DFT results

[PBE+D3] Zn₂STe (R3m), -1.6% biaxial strain in the (0001) plane: calculated E_gap = 0.20 eV; vs experiment: unstrained ZnS0.5Te0.5 (alloy): band gap 2.36 eV
[r²SCAN] SnSi3Ge4 (P-4m2): cell volume per atom = 23.0 Å^3/atom
[SevenNet-l3i5 (machine-learned potential)] Cu₂SnSiO₄ (P3̄m1) (remark: without LO-TO splitting): highest Γ-point phonon frequency = 644 cm^-1
[GGA-PBEsol] KBaZrNbO₆ (F4̄3m), -0.8% biaxial strain in the (001) plane (remark: doubtful): m_h* (harmonic average over directions) = 1.369 mₑ
[PW91] HgZn5S5Te (P3m1) (remark: doubtful: it includes the strain energy of another functional's geometry): heat of formation = -0.63 eV/atom
[GGA-PBEsol] CdMnSe₂ (Cm), +1.5% uniaxial strain along [001]: electron effective mass = 0.15 mₑ
[GFN1-xTB (tight binding)] SiSn (Pm3̄m): relative energy E_rel (reference: P3̄m1 structure) = -68.64 meV atom⁻¹
[GGA-PBEsol] Cs₂TeCl₆ (Fm3̄m), on the lattice of Rb2TeCl6 (remark: without LO-TO splitting): highest Γ-point phonon frequency = 286 cm^-1; vs experiment: unstrained Cs2TeCl6 (Fm-3m): highest zone-centre phonon 289 cm⁻¹ (single crystal, Raman)
[PET-OMAD-S (machine-learned potential)] Cd₂Sn₂AsP₃ (Fmm2): energy relative to the C2 ordering = 16.67 meV atom⁻¹
[DFT-LDA] ZrTaC₂ (P4/mmm): Debye temperature from elastic constants = 657.9 K
[PET-MAD-S 1.6 (machine-learned potential)] Co3S4 (Fd-3m), -0.8% uniaxial strain along [001]: cell volume per atom = 14.0 Å^3/atom; vs experiment: unstrained Co3S4 (Fd-3m): volume 14.91 Å³/atom (diffraction)
[PW91] ZrVSe₄ (Pc), -0.8% biaxial strain in the (001) plane: electronic DOS in a window of about ±0.4 eV centered on the Fermi energy = 0.355 states/eV per atom, spin polarization P close to the Fermi level = 70.80 %, highest spin moment of any atom = 1.247 μ_B